Computed values

Formula  Symmetry  Case  Method  Computed smallest direct gap [eV]  experimental value
BeCd2Zn3Te6  P3m1  -  mTASK  2.182  -
Ca3GeO5  P-43m  -  MS1  3.113  -
Cd3Zn3SeTe5  P3m1  at a pressure of 1 GPa  HSE06  1.197  -
Ba2ScTaO6  I4/mmm  fixed Ba2YTaO6 cell  r2SCAN+rVV10  3.435  unstrained Ba2ScTaO6 (Fm-3m): band gap = 4.66 eV (powder, diffuse reflectance)
Cu2HgSiSeS2Te  Cm  -  HSE06  1.277  -
Zn4InGaO7  P63/mmc  +3% strain along the [1-100] axis, no transverse cell relaxation  HSE06  2.664  -
ZnMoN2  P63/mmc  -  HSE06  2.373  -
ordered Sc0.25In0.5Al0.25N  Cmmm  -3% strain along the [001] axis, no transverse cell relaxation  r2SCAN  1.528  -
NaMg3ZnPAs2  Pmm2  -  SCAN0  2.518  -
ordered Mg0.25Zn0.75O  Pm  -  HSE06  3.044  Mg0.25Zn0.75O (alloy, wurtzite, P63mc): band gap = 3.8 eV (film, 300 K, optical absorption)
half-Heusler ZrIrSb  -  -  HSE06  2.451  smallest direct gap = 1.9 eV (powder, diffuse reflectance)
Tl2HSBr  P21/m  +2% uniaxial strain along [100]  HSE06  2.531  -